First-principles data

Crystal & Space group & System & Theory & Remark & Result & experiment \\
\hline
Rb3GaP2O8 & C2/m & - & LDA & doubtful: it includes the strain energy of another functional's geometry & E_f -2.51 eV atom⁻¹ & - \\
orthorhombic ZnHg3Te4 & No. 38 & - & LDA & without LO-TO splitting & highest Γ-point phonon frequency 169 cm^-1 & - \\
tetragonal K2CdSiO4 & No. 82 & - & PBEsol & - & C33 48.24 GPa; C44 28.74 GPa; Hill-averaged Poisson ratio 0.354; aggregate compressional wave velocity VP 4.601 km s⁻¹; transverse sound velocity vt of the polycrystalline aggregate 2.185 km s⁻¹; Debye characteristic temperature from elastic data 292.2 K & - \\
cubic molybdenum (Mo) & No. 229 & uniaxial strain ε = -0.5% along [110] & r2SCAN & - & dimensionless electron–phonon coupling λel-ph 0.418; electron mean free path at 300 K 13.33 nm & Mo (bcc, Im-3m): electron–phonon coupling constant 0.41 (by McMillan's formula, Coulomb pseudopotential taken as 0.13) \\
tetragonal NbPd2Al & No. 123 & - & r2SCAN+rVV10 & - & (ρλ)_ab 7.818 10⁻¹⁶ Ω m²; ρ × λ parallel to the c axis 14.39 10⁻¹⁶ Ω m² & - \\
tetragonal Cu2HgPbS4 & No. 121 & +2% (001) biaxial strain & WC & - & V/N 22.3 A^3/atom & - \\
trigonal ZnHgSeTe & No. 156 & +3% (001) biaxial strain, out-of-plane dimension fixed & HSE06 & - & theoretical E_gap 0.15 eV & - \\
Mn2CoAl & F-43m & +1% uniaxial strain along [001] & MACE-MPA-0 (machine-learned potential) & without LO-TO splitting & highest Γ-point phonon frequency 276 cm^-1 & - \\
trigonal Ru2Ni & No. 164 & +2.4% (0001) biaxial strain, out-of-plane dimension fixed & PET-OMat-S (machine-learned potential) & - & strain energy 26.76 meV atom⁻¹; avg. in-plane stress (+ = tension) 12.87 GPa & - \\
triclinic GaBr2I & No. 2 & at a pressure of 6 GPa & r2SCAN+rVV10 & - & V/N 27.0 A^3/atom & - \\
orthorhombic Ca2AlNO2 & No. 36 & - & r2SCAN+D3(BJ) & without LO-TO splitting & highest Γ-point phonon frequency 832 cm^-1 & - \\
tetragonal cupric oxide (CuO) & No. 131 & +4.5% (100) biaxial strain & r2SCAN & without LO-TO splitting & highest Γ-point phonon frequency 471 cm^-1 & unstrained CuO (monoclinic (tenorite), C2/c): highest zone-centre phonon 625 cm⁻¹ (powder, 300 K, Raman spectroscopy) \\